* N2Ti3Zn (P63/mmc, #194): DFT-r2SCAN ħω_p (r²SCAN) 2.59 eV, ρ(300 K) for 8 nm × 8 nm wire from r2SCAN 75.6 micro-ohm cm, electrical resistivity due to phonon scattering at 77 K, calculated with Ziman's formula and the r2SCAN functional 5.59 micro-ohm cm, Drude momentum relaxation time at room temperature calculated with r²SCAN 14.6 fs, phonon-limited temperature coefficient of resistivity α (r2SCAN, 300 K) 0.418 % per K, electrical resistivity anisotropy ratio (max/min) 1.16
* SrGa12O19 (P63mc): DFT-r2SCAN magnetic moment 0.00 μB/atom
* Ni2O6SbTl (R3, #146): r²SCAN+U largest atomic magnetic moment 1.69 Bohr magnetons, μ_0M_s 0.00 T, energetic preference for ferromagnetism over the lowest-lying alternative ordering -31 meV per magnetic atom
* CdS4Zn3 (I-42m, #121): at 0 K, r²SCAN maximum r_ij^S 2.52 pm/V, max. n³r^S/ε (ε parallel to the field) 3.67 pm/V, n³r^S in the optimum orientation 32.2 pm/V
* C2GaHf4 (Cmcm, #63): DFT-r2SCAN incompressibility 175 GPa
* GaInN2 (I-42d, #122): HSE06+D3 atomic volume 12.9 Å³ per atom
* Pd8Te (I4/mmm, #139): r²SCAN+rVV10 shear modulus 33 GPa, tensile modulus 94 GPa
* O2RbSc (R-3m, #166), temperature: 300: DFT-HSE06 BTE-calculated κ_latt in the direction of easiest heat flow at room temperature (DFT-HSE06) 9.41 W/m-K, average isotopically pure lattice thermal conductivity at room temperature (BTE, HSE06) 8.30 W/m-K, relative contribution of four-phonon processes to the scattering of heat-carrying modes at room temperature, from the Boltzmann transport equation with HSE06 10.6 %, thermal-conductivity-weighted median phonon mean free path at room temperature from HSE06 BTE calculations 15.8 nm, BTE-calculated a-axis lattice thermal conductivity κ_L at room temperature at the HSE06 level 9.41 W/m-K, κ_ph,b (300 K, HSE06 BTE) 9.41 W/m-K
* MgSO4 (Cmcm): DFT-r2SCAN formation enthalpy -2.12 eV atom⁻¹ [measured: formation enthalpy = -1284.9 kJ/mol (298 K)]
* TiVC2 (C2/m): phonons alone in r²SCAN, at 300 K electronic mean free path ℓ at room temperature calculated with r²SCAN 3.7 nm
* CsHg4Na6 (P-6m2, #187): r²SCAN, for the best-conducting or the mean polarisation lowest plasmon energy (best-conducting or mean polarization) 3.57 eV
* ErFe6Ge6 (P6/mmm, #191): DFT-r2SCAN atomic volume 14.2 Å³ per atom
* GeO2 (Fdd2, #43): r²SCAN+rVV10 atomic volume 15.3 Å³ per atom [measured: GeO2 (P42/mnm): volume = 9.26 Å³/atom (diffraction)]
* double perovskite La2MgO6Ti: Boltzmann equation in r²SCAN+U coherence fraction κ_C/κ_L at room temperature (r2SCAN+U, BTE) 12.05 %, ratio of κ_ph along the most conductive direction to that along the least conductive (300 K, Boltzmann equation, r²SCAN+U) 1.25, r2SCAN+U BTE phonon thermal conductivity κ_ph in the direction of poorest heat conduction at room temperature 3.94 W/m-K, average frequency-normalised phonon broadening at room temperature from r2SCAN+U Boltzmann transport calculations 2.90 %, orientation-averaged phonon thermal conductivity at room temperature from r²SCAN+U Boltzmann transport calculations 4.39 W/m-K
* Nd3MnBi5 (P63/mcm): r²SCAN+rVV10 ω_p,mid/ω_p,max (principal values) 0.46, flat-surface solar absorptance 44 %, T_vis (daylight, 200 nm thick film) 0.00 %, −ε_1/ε_2 at 555 nm 0.00, optical reflectance for 555 nm light 54 %, polarization-dependent reflectance difference (555 nm) 1 points
* Ca2O8Pt3 (R-3m, #166): DFT-r2SCAN lattice thermal conductivity along the most conductive direction at room temperature (BTE, r2SCAN) 32.26 W/m-K
* ScGe (Cmcm): Meep, on r²SCAN wire-grid polarizer extinction ratio at 248 nm 32.3 dB, optical transmission through the wire-grid polarizer (WGP) at 248 nm 47 %
* AlBiCdTe (R3m, #160): DFT-r2SCAN magnetic moment 0.00 μB/atom
* GaNaS2 (I-42d, #122): TASK computed TASK band gap indirectness (E_dir − E_g) 0.00 eV
* AlPaPt2 (P63/mmc, #194): DFT-r2SCAN ω_p,mid/ω_p,max (principal values) 0.82, flat-surface solar absorptance 50 %, T_vis (daylight, 200 nm thick film) 0.00 %, −ε_1/ε_2 at 555 nm 0.00, optical reflectance for 555 nm light 44 %, polarization-dependent reflectance difference (555 nm) 1 points
* Mo3Nb4Ti (R-3m, #166), (10-17) face: DFT-PBEsol surface energy 2.90 J/m2
* TiNbB2 (Amm2): r²SCAN with the coupling to phonons electronic heat capacity coefficient calculated with r2SCAN, after any correction for spin-orbit interaction 5.08 mJ/(mol K²)
* N4Zr3 (Pnma, #62): DFT-r2SCAN shear modulus 97 GPa, tensile modulus 250 GPa [measured: N4Zr3 (Pnma): Young's modulus = 171.5 GPa (film, mean of five paired hardness and modulus readings)]
* RuTa6W5 (Immm, #71): DFT-r2SCAN incompressibility 263 GPa